Experiment gives Gd5Ga3 (P4/ncc) a volume of 26.46 Å³/atom (diffraction). tetragonal Gd5Ga3 (P4/ncc, No. 130) was studied in r²SCAN, where its atomic volume equals 26 A^3/atom.
Within r2SCAN+rVV10, monoclinic Rb2Sc2NpTe6 (C2/m, No. 12) is found to have an atomic volume of 37 A^3/atom.
Within r2SCAN shifted to the HSE06 gap, Pr2O2S (P-3m1) is found to have a refractive index extrapolated to infinite wavelength of 2.18, a high-frequency dielectric constant of 4.76, an index of refraction n for 589 nm light of 2.24, a birefringence Δn at long wavelengths of 0.001, a Δn at 589 nm of 0.000 and an Abbe coefficient of 26.
Within r2SCAN shifted to the HSE06 gap, CsPF6 (R-3) is found to have a refractive index extrapolated to infinite wavelength of 1.40, a high-frequency dielectric constant of 1.96, an index of refraction n for 589 nm light of 1.40, a birefringence Δn at long wavelengths of 0.005, a Δn at 589 nm of 0.005 and an Abbe coefficient of 120.
Ba8Mn8O21 (Pm) was studied in r2SCAN+U, where its average QTAIM charge of Ba equals 1.58 e, its average QTAIM charge of Mn equals 1.76 e and its average QTAIM charge of O equals -1.27 e.
Within r²SCAN, triclinic Ag2PO4 (P-1, No. 2) is found to have an elastic modulus c11 of 185 GPa, an elastic modulus c12 of 57.1 GPa, an elastic modulus c13 of 51.9 GPa, an elastic modulus c22 of 95.8 GPa, an elastic modulus c23 of 43.0 GPa and an elastic modulus c33 of 88.5 GPa.
trigonal HfNbCAs (P-3m1, No. 164) was studied in r²SCAN, where its reflectivity at 450 nm equals 46 %, its reflectivity at 550 nm equals 48 %, its reflectivity at 633 nm equals 53 % and its reflectivity at 650 nm equals 54 %.
Within r²SCAN, Ta2Be3Al (P63/mmc) is found to have an ε′(633 nm) of 4.7 and an imaginary permittivity ε″ at 633 nm of 22.